r²SCAN predicts that GaBP2 (P-4m2) (remark: doubtful: it includes the strain energy of another functional's geometry) has a formation energy of -0.27 eV/atom. AM05 predicts that boron phosphide (BP) (P-6m2) (P-6m2 before relaxation) (remark: doubtful: it includes the strain energy of another functional's geometry) has a formation energy of 0.03 eV/atom. As measured, BP (phase not stated) has a formation enthalpy of -27.6 kcal/mol (298 K, crystalline, fluorine bomb calorimetry). GGA-PBEsol gives CoIr3Ni2Si3 (P3m1) a formation energy of -0.25 eV/atom. GGA-PBE predicts that In3BP2As2 (R3m) has a formation energy of 0.02 eV/atom. SevenNet-0 (machine-learned potential) gives Rb3AgO2 (R-3c) a formation energy of -0.91 eV/atom. GGA-PBEsol predicts that ErTa (P-6m2) has a formation energy of 0.42 eV/atom. PET-OMat-S (machine-learned potential) predicts that SnSi3C2Ge2 (P3m1) (remark: doubtful: it includes the strain energy of another functional's geometry) has a formation energy of 0.20 eV/atom. LDA predicts that Ni9Ga3C (P4/mmm) (remark: doubtful: it includes the strain energy of another functional's geometry) has a formation energy of -0.25 eV/atom. r²SCAN gives ZnCuO2 (P4mm) (remark: doubtful: it includes the strain energy of another functional's geometry) a formation energy of -0.90 eV/atom. GGA-PBE predicts that Cu2Au2TeSe (Amm2) has a formation energy of 0.03 eV/atom. GGA-PBE predicts that InGa3Al3P7 (Cm) (remark: doubtful: it includes the strain energy of another functional's geometry) has a formation energy of -0.47 eV/atom. r2SCAN+rVV10 predicts that Pb4SSe2Te (Pm) has a formation energy of -0.61 eV/atom. GGA-PBEsol gives HfTi3O8 (Cm) a formation energy of -3.18 eV/atom. GGA-PBEsol gives Be2ZnCd3S6 (P1) a formation energy of -0.79 eV/atom. PBE+U predicts that SrV4Au3O12 (P-1) has a formation energy of -1.92 eV/atom. GGA-PBEsol gives NaTiNBr (R3m) a formation energy of -1.11 eV/atom. GGA-PBE predicts that PbSi3O8 (Immm) (remark: doubtful: it includes the strain energy of another functional's geometry) has a formation energy of -1.96 eV/atom. SevenNet-l3i5 (machine-learned potential) predicts that ZrHfCN (P4/mmm) has a formation energy of -1.42 eV/atom. LDA gives monoclinic ZrO2 (P21/c) (remark: doubtful: it includes the strain energy of another functional's geometry) a formation energy of -3.87 eV/atom. Experimentally, it has a formation enthalpy of -1100 kJ/mol (monoclinic, 298 K). PET-OMat-S (machine-learned potential) predicts that Ag2GaAlTe4 (I-4) has a formation energy of -0.33 eV/atom. GGA-PBEsol gives NaCl-type scandium monosulfide a formation energy of -1.99 eV/atom. Experiment gives it a formation enthalpy of -413 kJ/mol (powder, 298 K, mass-loss Knudsen effusion). GGA-PBE gives SiSn (F-43m) a formation energy of 0.18 eV/atom. r²SCAN gives cobalt diantimonide (CoSb2) (Pa-3) (remark: doubtful: it includes the strain energy of another functional's geometry) a formation energy of 0.07 eV/atom. Experiment gives CoSb2 (P21/c) a formation enthalpy of -54 kJ/mol, or -0.187 eV/atom (298 K). GGA-PBE predicts that a 2D slab of NbSn2STe4Se has a formation energy of -0.28 eV/atom.